First-principles data

Q: What does r²SCAN+U give for NbVBr6 (R-3, rhombohedral)?
A: The volume is 28 Å^3/atom.

Task: estimate the r2SCAN meta-GGA result for Fe2RhP (I-4, tetragonal).
Answer: enthalpy of formation -0.4 eV atom⁻¹

Task: estimate the HSE06 hybrid DFT result for RbCuF4 (I4/mcm, tetragonal).
Answer: max. atomic moment 1.27 μ_B, spontaneous magnetization 0.00 T and FM stabilisation energy against the most favourable competing order -149 meV per magnetic atom

Q: What does HSE06 hybrid DFT give for K2HgTe2 (I4/mmm)?
A: The calculated energy band gap is 2.2 eV.

Task: estimate the the learned potential PET-OMATPES, at its own relaxed structure and not DFT's result for AgFe2OF5 (Pmma).
Answer: equilibrium volume predicted by a machine-learned interatomic potential 12.66 Å^3/atom, MLFF-predicted E_form after MLFF relaxation -2.052 eV atom⁻¹ and machine-learned force field energy above the hull of competing phases at MLFF-optimised geometries 38 meV/atom

Q: What does DFT (PBE) give for Sr2BiO2(AsO4) (Cmc21)?
A: The ρ is 5.36 g/cm^3, the energy above the convex hull of competing phases is -24 meV/atom and the cohesive energy is 4.84 eV atom⁻¹.

Q: What does HSE06 hybrid DFT give for Y3AlO6 (Cmc21, orthorhombic)?
A: The net spin moment is 0.0 μ_B/atom.

Task: estimate the r2SCAN meta-GGA result for Zr2Cu (I4/mcm) (no spin).
Answer: volume 19 Å^3/atom
When Zr2Cu (I4/mmm) is measured, the volume is 19.33 Å³/atom (diffraction).